HSE06 predicts that beta-Ge3N4 has a calculated maximum gap around the Fermi energy of 3.712 eV and a calculated HOMO-LUMO energy gap ΔEHL of 3.712 eV.
HSE06 predicts that Sr2InTaO6 in C2/m has a calculated maximum gap around the Fermi energy of 5.679 eV and a calculated HOMO-LUMO energy gap ΔEHL of 5.679 eV. In experiments on Sr2InTaO6 (P21/c), the band gap is 3.84 eV (powder, diffuse reflectance).
PBEsol predicts that Te replacing S (3-fold site) in Al2S3 in I4_1md (sublattice concentration 1/24) has a calculated maximum gap around the Fermi energy of 2.529 eV and a calculated HOMO-LUMO energy gap ΔEHL of 2.529 eV. Experimentally, undoped Al2S3 (α, P61) has a band gap of 4.1 eV (300 K).
r2SCAN predicts that Ga replacing Zn in CdHg2ZnTe4 in P-42m (sublattice concentration 1/4) has a calculated maximum gap around the Fermi energy of 0.241 eV and a calculated HOMO-LUMO energy gap ΔEHL of 0.000 eV.
HSE06 gives GeSb2Te4 in R3m a calculated maximum gap around the Fermi energy of 0.416 eV and a calculated HOMO-LUMO energy gap ΔEHL of 0.416 eV.
DD-r2SCANH gives Pt replacing Be in B3 BeSe (sublattice concentration 1/27) a calculated maximum gap around the Fermi energy of 1.643 eV, a M_tot per cell of 2 μB and a max. atomic spin moment ms of 0.876 μB. In experiments on undoped BeSe (F-43m), the band gap is 4.0 eV.
HSE06 gives As replacing S (site 1 of 6) in Cd7HgS6Te2 in P3m1 (sublattice concentration 1/18) a calculated maximum gap around the Fermi energy of 0.864 eV and a calculated HOMO-LUMO energy gap ΔEHL of 0.000 eV.
BEEF-vdW gives Zn8S7Se in P-4m2 a calculated maximum gap around the Fermi energy of 2.051 eV and a calculated HOMO-LUMO energy gap ΔEHL of 2.051 eV.
mTASK predicts that C replacing Se in chalcopyrite CuAlSe2 (C doping level: 12.5%) has a calculated maximum gap around the Fermi energy of 2.375 eV and a calculated HOMO-LUMO energy gap ΔEHL of 0.000 eV. In the lab, undoped CuAlSe2 (I-42d) shows a band gap of 2.5 eV (optical absorption and thermoreflectance).
r2SCAN+rVV10 gives Hg substituting for In (4-fold site) in In3AlSe6 in Cm (1 in 12) a calculated maximum gap around the Fermi energy of 0.762 eV and a calculated HOMO-LUMO energy gap ΔEHL of 0.000 eV.
r2SCAN gives Ba substituting for Cs in Cs2ZrBr5I in I4mm (1 in 8) a calculated maximum gap around the Fermi energy of 2.570 eV and a calculated HOMO-LUMO energy gap ΔEHL of 0.000 eV.
r2SCAN+D3(BJ) gives CsRbAuP in Amm2 a calculated maximum gap around the Fermi energy of 0.937 eV and a calculated HOMO-LUMO energy gap ΔEHL of 0.937 eV.
HISS gives a neutral S-site vacancy (next to 3 Cd and 1 Mg) in Mg3Cd3S4Te2 in Pm (24-atom supercell) a calculated maximum gap around the Fermi energy of 1.572 eV and a calculated HOMO-LUMO energy gap ΔEHL of 1.572 eV.
r2SCAN+D3(BJ) predicts that P replacing O (site 1 of 4) in HfVO4 in C2/m (sublattice concentration 1/24) has a calculated maximum gap around the Fermi energy of 0.832 eV and a calculated HOMO-LUMO energy gap ΔEHL of 0.832 eV.
LDA gives a neutral Cd-site vacancy (site 6 of 6) in Cd3ZnS4 in Pm (32-atom supercell) a calculated maximum gap around the Fermi energy of 1.018 eV and a calculated HOMO-LUMO energy gap ΔEHL of 0.000 eV.
PBEsol predicts that a neutral S-site vacancy in KAlS2 in C2/c (32-atom supercell) has a calculated maximum gap around the Fermi energy of 2.422 eV and a calculated HOMO-LUMO energy gap ΔEHL of 2.422 eV.